First-principles data

| compound | space group | system | theory | remark | result | measured |
|---|---|---|---|---|---|---|
| TiAs | P213 | (001) surface, 7.5 Å film | r2SCAN meta-GGA | - | γ_surf 0.43 J/m2 | - |
| Fe4MnNi5 | No. 83 | (110) slab, 7.8 Å thick | MEAM (force field) | - | γ_surf 2.21 J/m2 | - |
| CuMn4Ti5 | No. 123 | (110) slab, 8.4 Å thick | r2SCAN meta-GGA | doubtful | calculated band gap 0.00 eV | - |
| HfSeTe | No. 12 | neutral point defect H_{i}, 36-atom simulation cell, with respect to the elemental phases | r2SCAN meta-GGA | doubtful: it includes the strain energy of another functional's geometry | E_f 1.11 eV | - |
| Cd4Mg2Se3Te3 | No. 8 | - | TASK | - | calculated widest band gap in the vicinity of the Fermi level 2.051 eV; calculated E_gap (HOMO-LUMO) 2.051 eV | - |
| Bi4S2Sb2Te7 | No. 1 | two-dimensional (2D) nanosheet, 1-layer slab | rVV10 | doubtful | conduction band minimum below the vacuum level 4.82 eV | - |
| MgTa2O6 | P42/mnm | As substituting for O (site 2 of 2), 1 in 24 | revPBE0 | - | calculated widest band gap in the vicinity of the Fermi level 2.515 eV; calculated E_gap (HOMO-LUMO) 2.515 eV; net spin magnetisation per cell 1 μB; largest atomic spin magnetic moment 0.431 μB | MgTa2O6 (P42/mnm): optical gap 4.28 eV (at an unstated temperature, from the absorption edge in transmission, on a single crystal) |
| AgPt9V2 | No. 123 | point defect Ir_{Pt} (site 1 of 4), substituted fraction x = 1/18 | GGA-PBEsol | - | substitution energy E_sub 0.82 eV | - |
| CaIr2ScTa | - | (100)-cut slab, approx. thickness 9 Å, Cu instead of the outermost Ir | r2SCAN meta-GGA | - | mean density of states in a window of roughly ±0.2 eV centred on EF 0.693 states/eV per atom; spin polarisation of the electronic states near the Fermi level 10.97 %; largest atomic spin magnetic moment 0.595 μB | - |
| SrAl4O7 | C2/c | Ni substituting for Al (site 1 of 2), 1 in 8 | GGA-PBEsol | - | net spin magnetisation per cell 3 μB; largest atomic spin magnetic moment 1.827 μB | - |
| In2LaPd4 | No. 139 | (101) slab, 13.1 Å thick | optB86b-vdW | - | work function φ 4.60 eV | - |
| Br3Np | No. 176 | (0001) slab, 4.4 Å thick | PBEsol+SOC | - | VBM depth below vacuum 4.60 eV | - |
| GaRu2V2 | No. 63 | (001) slab, 8.3 Å thick | MS-PBEl | doubtful: it includes the strain energy of another functional's geometry | γ_surf 2.54 J/m2 | - |
| Al2BGaN4 | No. 82 | (100) slab, 8.5 Å thick | r2SCAN meta-GGA | doubtful: the gap is so narrow that the bands may be crossed or inverted | calculated direct band gap 0.170 eV | - |
| GaInO6W | No. 113 | (100) slab, 9.4 Å thick | r²SCAN+rVV10 | - | calculated band gap 2.07 eV | - |
| HfNb6Mo2 | - | (001) film, about 9 Å thick (on the ordered crystal's own axes), with V for the outermost Nb | MS-B86bl | - | mean density of states in a window of roughly ±0.2 eV centred on EF 1.158 states/eV per atom | - |